Computed values

Experimentally, CeVO4 (I41/amd) has a bulk modulus of 125 GPa (zircon, powder, 300 K, high-pressure synchrotron XRD). vdW-DF3-opt2 predicts that tetragonal CeVO₄ (I4₁/amd) has a bulk modulus of 118 GPa. AM05 gives CeIn₃ (Pm-3m) (remark: in its own antiferromagnetic order) a net magnetic moment of 0.00 μB per atom. When La2Zr2O7 (Fd-3m) is measured, a = 10.795 Å (powder XRD at ambient conditions). BLYP predicts that pyrochlore La₂Zr₂O₇ has a lattice constant a of 10.973 Å. Measurements on EuSe (Fm-3m) find a C11 of 116 GPa (cubic, 77 K) and a C12 of 12 GPa (cubic, 77 K). r2SCANh predicts that rock-salt EuSe (Fm-3m) has an isotropic shear modulus of 32.8 GPa, an isotropic Young's modulus of 79.4 GPa, an isotropic Poisson's ratio of 0.209, an elastic constant C11 of 114 GPa, an elastic constant C12 of 11.1 GPa and an elastic constant C13 of 11.1 GPa. As measured, Na2Se (Fm-3m) has a formation enthalpy of -341.4 kJ/mol (298 K). HSE06+D3 predicts that antifluorite Na₂Se (Fm-3m) has a formation energy of -1.24 eV per atom. As measured, LuVO4 (I41/amd) has a band gap of 3.8 eV (single crystal). an optimally tuned hybrid with spin-orbit coupling gives zircon-type LuVO₄ (I4₁/amd) (using the r²SCAN-relaxed structure) a calculated band gap of 5.11 eV. DFT (r2SCAN) gives cubic spinel ZnGa₂O₄ a highest phonon at Γ with LO-TO splitting of 708 cm⁻¹. Measurements on In (I4/mmm) find a C11 of 45.35 GPa (bct, single crystal, 300 K), a C12 of 40 GPa (single crystal), a C13 of 41 GPa (tetragonal, In type), a C33 of 45.1 GPa (tetragonal, single crystal), a C44 of 6.46 GPa (single crystal) and a C66 of 12.2 GPa (single crystal, 293 K). r2SCANh gives body-centered tetragonal In (remark: from a calculation that gave no moduli) an elastic constant C11 of 50.9 GPa, an elastic constant C12 of 36.7 GPa, an elastic constant C13 of 44.8 GPa, an elastic constant C33 of 41.4 GPa, an elastic constant C44 of 5.4 GPa and an elastic constant C66 of 6.5 GPa.